We ran r²SCAN on Na₂HfSi₂O₇ (P1̄) and found that its net moment is 0.0 μB per atom.

When Rb₂Mn₃O₄ (C2/c) is calculated with derived from the RPA on the spins' coupling (on r²SCAN+U's orbitals), the absolute difference in energy between parallel spins and the best other order by the RPA is 132 meV per magnetic atom.

When a (211) slab of V₆NiGa (Pm3̄) is calculated with r²SCAN, the work function is 4.1 eV.

When YMnSi (P4/nmm) is calculated with r²SCAN, the calculated band gap is 0.0 eV.

We ran r²SCAN+U on RbMnF₄ (P2₁/c) and found that its energy of formation is -3.0 eV per atom.

When Cr₃GaN (P4̄m2) is calculated with PBEsol+DMFT at 600 K, the magnetic ions' share of the states at the poorer edge of the gap by DMFT, taken as 0 if there is no gap or a wide band sets it is 0.00 %.

When ZnIn₂SiN₄ (I4̄2m) is calculated with r²SCAN, the net moment is 0.0 μB per atom.

When Ti₄PdCu (P4/mmm) is calculated with r²SCAN, the net moment is 0.0 μB per atom.

When Suzuki phase Li₆MgBr₈ is calculated with r²SCAN+rVV10, the density is 3.63 g/cm³, the energy above competing phases is 0 meV/atom and the cohesive energy is 3.29 eV/atom.

We ran RPBE on Ca₄Al₂Si₂O₁₁ (C2) (compare: mixture) and found that its volume in RPBE is 11.48 Å³ per atom and its formation energy in RPBE is -2.792 eV per atom.

When SrFe2Si2 (I4/mmm) is calculated with r²SCAN, the volume is 17 Å³ per atom.

We ran r²SCAN on AgSn₂Te₃ (Immm) and found that its volume is 29 Å³ per atom.

When ZnRuO₄ (Cmmm) is calculated with r²SCAN, the net moment is 0.0 μB per atom.

We ran r²SCAN on V₂Cr₂C₃ (Cmcm) and found that its largest atomic moment is 1.47 μB, its magnetisation is 0.00 T and its size of the spin polarisation at Fermi level is 0.00 %.

We ran r²SCAN+U on BaNiO2 (Cmcm) and found that its volume is 16 Å³ per atom. Experimentally, it has a volume of 15.58 Å³/atom (diffraction).

When MnGa₂ (P4/mmm) is calculated with r²SCAN, harmonic, the lowest optical phonon at Γ (negative if imaginary) by r2SCAN is 94 cm⁻¹, the highest phonon at Γ without the LO shift by r2SCAN is 229 cm⁻¹, the lowest phonon among the waves that double the cell (negative if imaginary) by r2SCAN is 45 cm⁻¹, the most imaginary phonon (negative, or 0 if there is none) by r2SCAN is 0 cm⁻¹, the top of the phonon spectrum by r2SCAN is 261 cm⁻¹ and the mean phonon frequency by r2SCAN is 154 cm⁻¹.

When Zn2Sb2O7 (C2/c) is calculated with GW (G0W0@r²SCAN), the calculated band gap is 4.3 eV.

We ran r²SCAN on a (011̄2) slab of MnFe₄Ga (P3̄m1) and found that its surface energy is 2.1 J/m².

When a (105) slab of Sr₂Cu₆As₅ (I4/mmm) is calculated with r²SCAN, the work function is 4.3 eV.

When a (010) slab of NdFe₆Ga₆ (Immm) is calculated with r²SCAN, the surface energy is 1.5 J/m².

When MgBeSi₂P₄ (I4̄) is calculated with r²SCAN, the shear modulus is 52 GPa and the Young's modulus is 130 GPa.

We ran r²SCAN on TiSnSb (Fddd) and found that its energy of formation is -0.3 eV per atom.

When V3Zn (Cmmm) is calculated with r²SCAN, the density is 6.76 g/cm³, the energy above competing phases is 8 meV/atom, the cohesive energy is 3.91 eV/atom and the states at Fermi level is 0.89 per eV per atom.

When beta-Sr₂GeN₂ is calculated with r²SCAN+rVV10, the energy of formation is -0.9 eV per atom.

When HfTi₂Sb (P4₂/mmc) is calculated with GGA-PBEsol, the calculated band gap is 0.0 eV.

We ran the RPA on formation and cohesion (on r²SCAN's orbitals) on Nb₄AlC₂ (Cmcm) and found that its cohesive energy by the RPA is 7.01 eV per atom and its formation energy by the RPA is -0.55 eV per atom.

We ran r²SCAN on a (100) slab of V₂Rh₅Si (Pbam) and found that its surface energy is 2.3 J/m².

We ran r²SCAN on Hf₂ZrSi₂ (P4/mbm) and found that its volume is 18 Å³ per atom.

When the (331) surface of antifluorite Rb2O (Fm-3m) is calculated with r²SCAN, the surface energy is 0.2 J/m².

We ran r²SCAN on ZnAlPS (Pmm2) and found that its net moment is 0.0 μB per atom.

When CaFeC (P4/nmm) is calculated with r²SCAN+rVV10 (remark: the magnetic order is undecided), the largest atomic moment is 1.11 μB, the magnetisation is 0.00 T, the size of the spin polarisation at Fermi level is 0.00 % and the lead of parallel spins over the best other order is -2 meV per magnetic atom.

When BaMg₂O₃ (P3̄m1) is calculated with r²SCAN, the bulk modulus is 116 GPa.